Simulation summary

AlSb (aluminium antimonide) (F-43m), -3% equibiaxial strain in (001)
functional: LDA
remark: without LO-TO splitting
top zone-centre optical mode: 331 cm^-1
observed: unstrained AlSb (F-43m): highest zone-centre phonon = 319 cm⁻¹ (infrared reststrahlen reflectivity)

BaO (baria) (P4/nmm)
functional: rev-vdW-DF2
remark: without LO-TO splitting
top zone-centre optical mode: 310 cm^-1
observed: BaO (Fm-3m): highest zone-centre phonon = 146 cm⁻¹ (infrared TO mode)